Computed values

In experiments on SrBi2Nb2O9 (Cmc21), the volume is 13.53 Å³/atom (diffraction).
Task: estimate the revPBE result for ferroelectric SrBi2Nb2O9.
Answer: volume 15.0 Å³ per atom

Q: What does BEEF-vdW give for RuB2-type OsB2?
A: The formation energy is -0.20 eV per atom.

As measured, PdSn2 (I41/acd) has a formation enthalpy of -0.518 eV per atom (at 300 K, by direct drop calorimetry).
Task: estimate the B3LYP result for PdSn2 in I41/acd.
Answer: formation energy -0.27 eV per atom

Measurements on NaNiO2 (C2/m) find a volume of 9.98 Å³/atom (diffraction).
Q: What does PBE0 give for O'3-NaNiO2 in C2/m?
A: The volume is 9.8 Å³ per atom.